Simulation summary

Within PET-MAD-S 1.6 (machine-learned potential), the zirconium nitride ZrN (Fm-3m, no. 225) (in the unit cell of InN) is found to have a bulk modulus of 197 GPa. When unstrained ZrN (Fm-3m) is measured, the bulk modulus is 248 GPa.
the indium gallium aluminum arsenide In<sub>4</sub>GaAlAs<sub>6</sub> (Cm, no. 8) was studied in MACE-MPA-0 (machine-learned potential), where its bulk modulus equals 56 GPa.
W was studied in GGA-PBE, where its bulk modulus equals 314 GPa. In experiments on it, the bulk modulus is 300 GPa (single crystal, from single-crystal elastic constants).
SiO2 (Fd-3m) was studied in GGA-PBE, where its bulk modulus equals 144 GPa. Experimentally, SiO2 (P42/mnm) has a bulk modulus of 300 GPa (polycrystal, ultrasonic velocities and Archimedes density).
Within MACE-MPA-0 (machine-learned potential), HfTiSiGe (Pm, no. 6) is found to have a bulk modulus of 138 GPa.
Within SevenNet-l3i5 (machine-learned potential), AuCu<sub>9</sub>Sn<sub>2</sub> intermetallic (P3m1, no. 156) is found to have a bulk modulus of 87 GPa.
Hg3S2Se (Cc) was studied in MACE-MPA-0 (machine-learned potential), where its bulk modulus equals 45 GPa.
B3 TiC was studied in optB88-vdW, where its bulk modulus equals 167 GPa. Experiment gives TiC (Fm-3m) a bulk modulus of 241 GPa (single crystal, 298 K).
Within MACE-MPA-0 (machine-learned potential), Sb<sub>7</sub>As (R3m, no. 160) is found to have a bulk modulus of 36 GPa.
Within GFN1-xTB (tight binding), the bismuth gallium nitride BiGa<sub>3</sub>N<sub>4</sub> (Pm, no. 6) is found to have a bulk modulus of 93 GPa.
InAlAsBi (R3m) was studied in GGA-PBEsol, where its bulk modulus equals 49 GPa.
Within PET-OMAD-S (machine-learned potential), CdMgSeTe (P4/mmm, no. 123) is found to have a bulk modulus of 61 GPa.
the indium gallium aluminum phosphide InGa<sub>3</sub>AlP<sub>5</sub> (R3m, no. 160) was studied in GGA-PBEsol, where its bulk modulus equals 80 GPa.
Within GGA-PBE, vacancy-ordered double perovskite Cs<sub>2</sub>PtI<sub>6</sub> is found to have a bulk modulus of 7 GPa.
MgHg2BeS4 (P3m1) was studied in MACE-MPA-0+D3(BJ) (machine-learned potential), where its bulk modulus equals 61 GPa.
GeSc<sub>2</sub>Te<sub>4</sub> (R-3m, no. 166) was studied in rVV10, where its bulk modulus equals 34 GPa.
Within PET-MAD-S 1.6 (machine-learned potential), the magnesium zinc selenide MgZnSe<sub>2</sub> (R3m, no. 160) is found to have a bulk modulus of 53 GPa.
Ge<sub>7</sub>C (R3, no. 146) was studied in GFN1-xTB (tight binding), where its bulk modulus equals 73 GPa.
Within GGA-PBE, SiGe (R-3m, no. 166) is found to have a bulk modulus of 74 GPa.
Within PET-OMat-S (machine-learned potential), Mn<sub>2</sub>RhPd intermetallic (P4/mmm, no. 123) (remark: not the ground state) is found to have a bulk modulus of 127 GPa.
Within r²SCAN, the lead indium niobium oxide Pb<sub>2</sub>InNbO<sub>6</sub> (Amm2, no. 38) is found to have a bulk modulus of 96 GPa.
HfSSe (P3m1, no. 156) was studied in DFT-LDA, where its bulk modulus equals 45 GPa.
L12 Pd<sub>3</sub>Sn was studied in PET-MAD-S 1.6 (machine-learned potential), where its bulk modulus equals 134 GPa.
the zinc bismuth tin oxide ZnBi<sub>2</sub>SnO<sub>6</sub> (R3, no. 146) was studied in GGA-PBEsol, where its bulk modulus equals 103 GPa.
the gallium aluminum phosphide GaAlP<sub>2</sub> (P3m1, no. 156) (in the unit cell of GaAlAs<sub>2</sub>) was studied in GGA-PBEsol, where its bulk modulus equals 49 GPa.
Within GGA-PBE, PbSi<sub>2</sub>Ge<sub>3</sub> (Cm, no. 8) is found to have a bulk modulus of 55 GPa.
Within GGA-PBEsol, the lead bismuth oxide PbBiO<sub>3</sub> (Pm-3m, no. 221) is found to have a bulk modulus of 125 GPa.
Sr3Si2P4 (C2/c) was studied in GGA-PBEsol, where its bulk modulus equals 52 GPa.
Within MACE-MPA-0 (machine-learned potential), HfC (Fm-3m) (on the lattice of NbC) is found to have a bulk modulus of 383 GPa. Measurements on unstrained HfC (Fm-3m) find a bulk modulus of 241 GPa (298 K).
Within MACE-MPA-0 (machine-learned potential), RuFe<sub>4</sub> intermetallic (Fmmm, no. 69) is found to have a bulk modulus of 208 GPa.
MnFe<sub>2</sub>Ni<sub>9</sub> intermetallic (Cmmm, no. 65) was studied in MACE-MPA-0 (machine-learned potential), where its bulk modulus equals 204 GPa.
Within MACE-MPA-0+D3(BJ) (machine-learned potential), TaSbO5 (Pm) (remark: doubtful) is found to have a bulk modulus of 189 GPa.